First-principles data

| Compound | Space group | Case | Functional | Remark | Result | lab value |
|---|---|---|---|---|---|---|
| LaSc5Zn4 | - | (101) film, about 10 Å thick (on the ordered crystal's own axes) | DFT (r2SCAN) | - | work function 3.53 eV | - |
| Zr5NbCN5 | P4/mmm | neutral vacant nitrogen site (Va_{N}) (next to 1 Nb and 5 Zr), 48-atom supercell, referenced to the pure elements | hybrid DFT (HSE06) | doubtful: it includes the strain energy of another functional's geometry | formation energy 3.10 eV | - |
| Hf3AlN | Cmcm | substitutional selenium on the nitrogen site (Se_{N}), 1 out of 6 | hybrid DFT (HSE06) | - | substitution energy 2.88 eV | - |
| Nb4AlGeC2 | P-6m2 | neutral Nb vacancy (site 2 of 2), 32-atom cell, from the pure elements | DFT (r2SCAN) | - | formation energy 4.11 eV | - |
| CoPtSe4 | P2/m | 2D sheet, number of layers: 3 | r²SCAN+rVV10 | - | work function 5.77 eV | - |
| RbF2 | I4/mmm | - | DFT (r2SCAN) | - | density of states within about 0.4 eV of the Fermi level 0.869 states/eV per atom | - |
| HfTeH2(11-20) surface | R3m | slab thickness = 5.3 Å | DFT-PBEsol | - | electron affinity 4.12 eV | - |
| Sr2CaMg3(1 1 0) surface | P4/mmm | slab thickness = 11.5 Å | DFT (LDA) | - | density of states within about 0.2 eV of the Fermi level 0.988 states/eV per atom | - |
| W3MoRu12 | Pmm2 | neutral vacant tungsten site (Va_{W}) (site 3 of 3), 32-atom supercell | DFT (r2SCAN) | - | mean outward shift of the defect site's first shell of neighbours -0.034 Å; largest shift of a host atom 0.077 Å | - |
| Zr3C2O(0 1 0) surface | C2/m | slab thickness = 9.8 Å | HISS | doubtful: it includes the strain energy of another functional's geometry | surface energy 2.55 J/m² | - |
| Co4PtNi4 | I4/mmm | - | DFT-PBEsol | - | formation energy -0.04 eV per atom | - |
| Ir4Co5 | I4/mmm | - | r²SCAN+rVV10 | - | net magnetic moment 1.09 μB per atom | - |
| Nb5Te | Cmmm | (010) surface, 20.6 Å film | DFT (r2SCAN) | - | work function 4.86 eV | - |
| CdSb2 | P-3m1 | - | DFT (r2SCAN) | - | density of states within about 0.4 eV of the Fermi level 0.426 states/eV per atom | - |
| LiCe2O3H | Immm | (100) surface, 6.9 Å film | hybrid DFT (HSE06) | - | ionization potential 2.04 eV | - |
| SrPd6In6 | C2/m | neutral In vacancy (site 3 of 3), 26-atom cell, from the pure elements | DFT (r2SCAN) | - | formation energy 1.79 eV | - |
| Zr2Ni4AlSb | C2/m | - | DFT-PBEsol | - | volume 14.9 Å³ per atom | - |
| Hf2PdSi2 | Immm | - | DFT-PBEsol | - | bulk modulus 173 GPa | - |
| Ca5Cu2Cd | Fmmm | substitutional strontium on the calcium site (Sr_{Ca}) (9-fold site), 1 out of 20 | DFT-PBEsol | - | density of states within about 0.4 eV of the Fermi level 0.708 states/eV per atom | - |
| Mg2PbSnSe4 | Pmm2 | neutral lead-on-tin antisite (Pb_{Sn}), 32-atom supercell, referenced to the pure elements | hybrid DFT (HSE06) | - | formation energy -0.44 eV | - |
| Mg2FeH6 | Fm-3m | neutral vacant iron site (Va_{Fe}), 36-atom supercell | PBEsol0 | doubtful: the k-mesh, or the interpolation on it, may be too coarse | net spin moment of the cell 0.500 μB; largest spin moment on one atom 0.034 μB | - |
| LaYO2Te(1 0 0) surface | I4mm | slab thickness = 4.0 Å | DFT (r2SCAN) | - | mean distance to the nearest neighbour 2.365 Å; distance between the film's outermost nuclei 3.633 Å; shortest distance between two atoms 2.108 Å | - |
| MgLu2Ge2 | P4/mbm | - | BEEF-vdW | - | density of states within about 0.4 eV of the Fermi level 0.292 states/eV per atom | - |
| Ta3Mo5 | I4mm | - | DFT-PBEsol | - | lowest optical phonon at the zone centre (negative if imaginary) 131.5 cm⁻¹ | - |
| SrPdPO5 | C2/c | - | PBEsol+DMFT | - | largest lasting moment of a d shell in the paramagnet 0.938 μB; largest instantaneous moment of a d shell 1.268 μB | - |
| Rh2CoAl | Fm-3m | (110) surface, 6.3 Å film | PBEsol+SOC | - | density of states within about 0.2 eV of the Fermi level 1.308 states/eV per atom; largest spin moment on one atom 2.052 μB; largest orbital moment on one atom, in size 0.184 μB | - |
| tetradymite-type Sb2SeTe2 | R-3m | substitutional yttrium on the antimony site (Y_{Sb}), 1 out of 14 | optB88-vdW | doubtful | theoretical widest gap near the Fermi level 0.333 eV; theoretical gap between filled and empty levels 0.333 eV | undoped Sb2SeTe2 (R-3m): band gap 0.34 eV (296 K, optical transmission) |
| RuPdO4(0 1 0) surface | Cmmm | slab thickness = 9.5 Å | PBEsol+DMFT | - | largest lasting moment of a d shell in the paramagnet 1.784 μB; largest instantaneous moment of a d shell 2.295 μB | - |
| W3Si5C8 | Pm | neutral vacant carbon site (Va_{C}) (site 8 of 8), 64-atom supercell | HISS | - | density of states within about 0.4 eV of the Fermi level 0.202 states/eV per atom | - |
| CaLa2Se4 | P2/m | Bi substituting for Ca, 1 in 4 | DFT (r2SCAN) | doubtful | net spin moment of the cell 0.000 μB; largest spin moment on one atom 0.000 μB | - |
| Hf3Zr4TaN8 | R-3m | Bi substituting for Zr (site 1 of 2), 1 in 8 | PET-OMAD-S (machine-learned potential) | - | substitution energy 6.64 eV | - |
| TaW2MoSe8 | Cm | neutral W vacancy (site 2 of 2), 24-atom cell, from the pure elements | rVV10 | - | formation energy 2.82 eV | - |